Lattice constant c: calculated and measured

TiP-type ZrAs (P63/mmc)
- calculated, r2SCAN: 12.9 Å
- calculated, PBEsol: 12.83 Å
- calculated, PBE: 12.95 Å
- expt.: 12.87 Å (hexagonal)
- expt.: 12.866 Å (powder X-ray diffraction)
- expt.: 12.867 Å (α, TiAs type, 298 K)

URh2Si2 (I4/mmm)
- calculated, PBEsol: 10.01 Å
- expt.: 10.025 Å
- expt.: 10 Å (diffraction)
- expt.: 10.01 Å (diffraction)
- expt.: 10.022 Å (diffraction)

PrBi2O4Br (P4/mmm)
- calculated, PBEsol: 8.996 Å
- expt.: 9.231 Å (diffraction)

MnPd5P (P4/mmm)
- calculated, PBEsol: 6.745 Å
- expt.: 6.867 Å (tetragonal anti-CeCoIn5 type, 300 K, single-crystal XRD)